Calculated properties

Task: estimate the HISS+SOC result for VHfTaC3 [P-3m1].
Answer: calculated VBM–CBM gap 0.0 eV

Task: estimate the vdW-DF-cx result for trigonal ordered TiS0.5Se1.5 [P-3m1].
Answer: V/N 21 Å^3/atom

Task: estimate the r2SCAN+rVV10 result for Cs2NiF5 [P4/mmm].
Answer: V/N 20 Å^3/atom

Q: What does PBEsol give for monoclinic InBiLaS4Cl [Cm]?
A: The formation energy per atom is -1.2 eV atom⁻¹.

Q: What does PET-MAD-S 1.6 (machine-learned potential) give for NaZrS2 [R-3m]?
A: The V/N is 20 Å^3/atom.

Task: estimate the RPA@r2SCAN result for SrGeO3 [Pm-3m].
Answer: formation energy per atom -2.5 eV atom⁻¹

Q: What does HSE06 give for rhombohedral ordered Cs2Se0.5Te0.5 [R-3m]?
A: The calculated direct band gap is 2.750 eV.

Q: What does r2SCAN give for SrZnB2O5 [C2]?
A: The formation energy per atom is -2.6 eV atom⁻¹.

Task: estimate the optB88-vdW+U result for rhombohedral Lu3MgO [R-3m] (same cell size and shape as MgGd3O).
Answer: average DOS within approximately ±0.4 eV of the Fermi level 0.746 states/eV per atom

Task: estimate the LC-ωPBE result for Pb4SeTe3 [P4/mmm] (+3% biaxial strain in the (110) plane, other dimensions held).
Answer: calculated VBM–CBM gap 4.8 eV

Q: What does PBEsol give for monoclinic Ga2STe2 [Cm]?
A: The average high-frequency dielectric constant is 9.433 and the directionally averaged long-wavelength refractive index is 3.071.

Q: What does LDA give for orthorhombic ordered Ga0.75Al0.25As0.25Sb0.75 [Pmm2]?
A: The lowest zone-center optical phonon frequency (negative if imaginary) is 48.84 cm-1.

Q: What does r2SCAN give for tetragonal InSc2YN4 [P4/mmm] (under biaxial strain of +1% in the (001) plane)?
A: The relative change in the (001) interplanar spacing is -0.634 %.

Q: What does PBEsol give for cubic GaAgSc2 [Fm-3m]?
A: The V/N is 19 Å^3/atom.

Q: What does vdW-DF-cx give for hexagonal NiLuAs [P63/mmc] (remark: doubtful)?
A: The average DOS within approximately ±0.2 eV of the Fermi level is 0.344 states/eV per atom.

Q: What does r2SCAN give for chalcopyrite GaCuTe2 (ε_[110] = +3%, uniaxial)?
A: The calculated VBM–CBM gap is 0.6 eV.
Experimentally, unstrained GaCuTe2 (chalcopyrite, I-42d) has a band gap of 1.23 eV.

Task: estimate the PBEsol result for tetragonal Al2Au3Sc [P4/mmm].
Answer: ab-plane ρ × λ 10.23 10⁻¹⁶ Ω m², ρ_0λ along c 13.69 10⁻¹⁶ Ω m² and Hill-averaged Poisson ratio 0.396

Q: What does r2SCAN give for Sn2TeSe4S2 [C2] (remark: doubtful: it includes the strain energy of another functional's geometry)?
A: The formation energy per atom is -0.3 eV atom⁻¹.

Task: estimate the r2SCAN result for hexagonal W3Ru2C2N3 [P-6m2].
Answer: formation energy per atom 0.1 eV atom⁻¹

Task: estimate the r2SCAN result for orthorhombic TlLiNa2I4 [Cmmm] (under biaxial strain of +0.5% in the (010) plane) (remark: without LO-TO splitting).
Answer: ω_max(Γ) 183 cm-1

Task: estimate the WC result for tetragonal ZnVHf [P4/nmm].
Answer: average DOS within approximately ±0.2 eV of the Fermi level 1.121 states/eV per atom

Task: estimate the MACE-MPA-0 (machine-learned potential) result for Cd3Mn3Se4Te2 [P3m1] (remark: not the ground state).
Answer: formation energy per atom -0.4 eV atom⁻¹

Q: What does mBEEF give for CdZn2SSe2 [I-4m2]?
A: The formation energy per atom is -0.7 eV atom⁻¹.

Task: estimate the LDA result for rhombohedral Ru [R-3m].
Answer: V/N 13 Å^3/atom
Experiment gives Ru (P63/mmc) a volume of 13.55 Å³/atom (diffraction).